[PBEsol] CdMgO4Zn2 in #38 (remark: doubtful): average ε_∞ = 5.314, orientationally averaged refractive index in the long-wavelength limit = 2.305
[HSE06] orthorhombic BaCeO3 in #62: calculated band gap = 4.2 eV [lab value: optical gap 3.1 eV (powder, onset of absorption edge, air-annealed, optical transmission)]
[LDA] chalcopyrite GeP2Zn in #122, neutral phosphorus on the germanium site, 32-atom cell: calculated largest eigenvalue gap in the neighborhood of the Fermi level = 0.687 eV, calculated energy of the lowest unoccupied state relative to the highest occupied state = 0.000 eV [lab value: undoped GeP2Zn (I-42d): band gap 2.05 eV (experimental pseudodirect gap quoted from Landolt-Börnstein)]
[HSE06@PBE] BiSbSe2Te in #160, isolated sheet, 3 layers: ionization potential (IP) = 5.4 eV